Calculated properties

orthorhombic Fr₂Te₃ [Cmc2₁, orthorhombic], (1 1 0) facet, 6.9 Å thick; rMS-RPBEl; calculated energy band gap 1.5 eV
tetragonal PdCu₂In [P4/mmm, tetragonal], neutral V_{In}, 32-atom supercell; PBEsol; average DOS within approximately ±0.4 eV of the Fermi level 0.331 states/eV per atom
tetragonal HfVGe [P4/nmm, tetragonal], (1 0 0) facet, 11.0 Å thick; r2SCAN; average DOS within approximately ±0.2 eV of the Fermi level 0.665 states/eV per atom
monoclinic Mo₃S₂SeTe₃ [Cm, monoclinic], Fe_{Mo} (next to 1 S, 2 Se and 3 Te), 1 out of 15; rVV10; total magnetic moment per cell 2 μ_B; highest spin moment of any atom 1.407 μ_B
half-Heusler LiAlSi, Sb_{Si}, 1 out of 16; r2SCAN+SOC; energy of substitution 0.4 eV
tetragonal Pd₆CuBi [P4/mmm, tetragonal], Pb_{Bi}, 1 out of 4; HSE06 (remark: doubtful: it includes the strain energy of another functional's geometry); energy of substitution 0.1 eV
orthorhombic Sn₂Ge₃C [Imm2, orthorhombic], (1 0 0) facet, 9.7 Å thick; PBEsol; surface energy σ 0.6 J/m2
MnP-type NiSi; r2SCAN; cell length a 5.130 Å; lattice constant b 3.328 Å; unit-cell parameter c 5.574 Å [observed: a = 5.18, b = 3.34, c = 5.62 Å (diffraction, on the paper's own axes)]
orthorhombic Mg₃Pd₂Au₄Zn₃ [Imm2, orthorhombic]; HSE06; formation energy per atom -0.6 eV per atom
hexagonal HfZrSn [P6̄2m, hexagonal], (101̄0) facet, 6.7 Å thick; r2SCAN+SOC; calculated energy band gap 0.0 eV
tetragonal MgNiP [P4/nmm, tetragonal], (1 0 0) facet, 11.3 Å thick; HSE06; average DOS within approximately ±0.2 eV of the Fermi level 0.393 states/eV per atom
PtTa2S4Se2, P substituting for Se in a sheet, 1 in 10; r2SCAN; average DOS within approximately ±0.4 eV of the Fermi level 0.128 states/eV per atom
rhombohedral FePtPdNi [R3m, rhombohedral]; PET-OMat-S (machine-learned potential); lowest zone-centre optic mode frequency (negative when imaginary) 58.41 cm⁻¹
monoclinic Ca₂ZrSnN₄ [P2/m, monoclinic], neutral Caᵢ, supercell size: 32 atoms, reference: pure elements; SevenNet-l3i5 (machine-learned potential); defect formation energy 5.5 eV
CdI2-type ZrTe₂, Re_{Zr}, 1 out of 9; rVV10; energy of substitution 3.9 eV
cubic AgAl [Fd3̄m, cubic], (0 0 1) facet, 4.0 Å thick; HSE06; calculated energy band gap 0.0 eV